Q: What does PBE+SOC give for Al$_3$Ni [Pm$\bar{3}$m, no. 221]?
A: The incompressibility is 111 GPa.

Q: What does r²SCAN+rVV10 give for Al4TeSe2S [P3m1]?
A: The incompressibility is 30 GPa.

Task: estimate the GFN1-xTB (tight binding) result for SiSn [Imm2].
Answer: incompressibility 60 GPa

Task: estimate the PET-OMat-S (machine-learned potential) result for InAgCu2 [P-3m1].
Answer: incompressibility 83 GPa

Task: estimate the r²SCAN+D3(BJ) result for Mg$_4$SeTe$_3$ [Pmm2, no. 25].
Answer: incompressibility 42 GPa

Task: estimate the r2SCAN result for SnSi$_2$ [I$\bar{4}$m2, no. 119].
Answer: incompressibility 73 GPa

Q: What does PBE+D3(BJ) give for Se [Pm$\bar{3}$m, no. 221] (starting from the Pm-3m structure)?
A: The incompressibility is 79 GPa.
In the lab, Se (phase not stated) shows a bulk modulus of 9.1 GPa (298 K, isothermal).

Q: What does revPBE give for TiC [Fm-3m] (on the lattice of VC)?
A: The incompressibility is 391 GPa.
Experimentally, unstrained TiC (Fm-3m) has a bulk modulus of 240 GPa.

Task: estimate the MACE-MPA-0 (machine-learned potential) result for diamond (C).
Answer: incompressibility 359 GPa
In the lab, it shows a bulk modulus of 443 GPa (diamond).

Task: estimate the MACE-MPA-0 (machine-learned potential) result for CaCuOS [Cmcm, no. 63] (remark: doubtful: it relaxed to a cell whose proportions differ from the given one's by over 8%).
Answer: incompressibility 82 GPa

Q: What does PET-OMAD-S+D3(BJ) (machine-learned potential) give for ZrSnS$_4$ [P2/m, no. 10]?
A: The incompressibility is 43 GPa.

Q: What does PBEsol give for PbZrO3 [Pm-3m] (at 5 GPa)?
A: The incompressibility is 191 GPa.
When PbZrO3 (orthorhombic perovskite, Pbam) at ambient pressure is measured, the bulk modulus is 154 GPa.

Task: estimate the MACE-MPA-0 (machine-learned potential) result for ScTaB$_4$ [Pmmm, no. 47].
Answer: incompressibility 259 GPa

Task: estimate the MACE-MPA-0+D3(BJ) (machine-learned potential) result for CSi$_2$O$_6$ [C2, no. 5].
Answer: incompressibility 94 GPa

Task: estimate the MACE-MPA-0 (machine-learned potential) result for MoAs [I4$_1$md, no. 109].
Answer: incompressibility 170 GPa

Q: What does PBEsol give for geikielite (MgTiO3) [R-3]?
A: The incompressibility is 173 GPa.
Experiment gives it a bulk modulus of 161 GPa (single crystal, high-pressure single-crystal X-ray diffraction).

Task: estimate the PET-OMAD-S (machine-learned potential) result for Zn$_5$S$_2$SeTe$_2$ [I$\bar{4}$m2, no. 119].
Answer: incompressibility 61 GPa

Task: estimate the PET-OMat-S (machine-learned potential) result for CoPdTe$_4$ [P2/m, no. 10].
Answer: incompressibility 45 GPa

Q: What does GFN1-xTB (tight binding) give for rock-salt TiN [Fm$\bar{3}$m, no. 225]?
A: The incompressibility is 236 GPa.
When TiN (Fm-3m) is measured, the bulk modulus is 318 GPa (rock-salt).

Task: estimate the PBEsol result for Mg$_2$TiSiO$_6$ [Cm, no. 8].
Answer: incompressibility 117 GPa

Q: What does PBE+D3(BJ) give for In$_4$Se$_3$S [P3m1, no. 156]?
A: The incompressibility is 28 GPa.

Q: What does PET-OMat-S (machine-learned potential) give for MnFePt6 [P4/mmm]?
A: The incompressibility is 194 GPa.

Q: What does vdW-DF-C09 give for Mo$_3$WS$_8$ [Pmm2, no. 25]?
A: The incompressibility is 66 GPa.

Q: What does PBE give for SrAg2ZrS4 [Cmm2]?
A: The incompressibility is 42 GPa.

Q: What does SevenNet-l3i5 (machine-learned potential) give for BaSrNb$_2$O$_6$ [P4/mmm, no. 123]?
A: The incompressibility is 168 GPa.

Q: What does MACE-MPA-0 (machine-learned potential) give for AgCu$_3$Co$_2$Bi$_2$ [R3m, no. 160]?
A: The incompressibility is 64 GPa.

Q: What does EAM (force field) give for Ni$_3$Cu$_5$ [P2/m, no. 10]?
A: The incompressibility is 152 GPa.

Q: What does SevenNet-0 (machine-learned potential) give for GaFe3O6 [R3]?
A: The incompressibility is 151 GPa.

Task: estimate the PET-MAD-S 1.6 (machine-learned potential) result for WC-type NbN [P$\bar{6}$m2, no. 187].
Answer: incompressibility 258 GPa
Experiment gives NbN (hexagonal epsilon, P63/mmc) a bulk modulus of 373 GPa (ceramic, 300 K, ultrasonic measurements).

Task: estimate the PBEsol result for VB [Fm$\bar{3}$m, no. 225].
Answer: incompressibility 248 GPa

Task: estimate the PBE result for LaLi$_2$ [P6/mmm, no. 191].
Answer: incompressibility 21 GPa

Task: estimate the SevenNet-0 (machine-learned potential) result for HfSiC$_2$ [Cm, no. 8].
Answer: incompressibility 185 GPa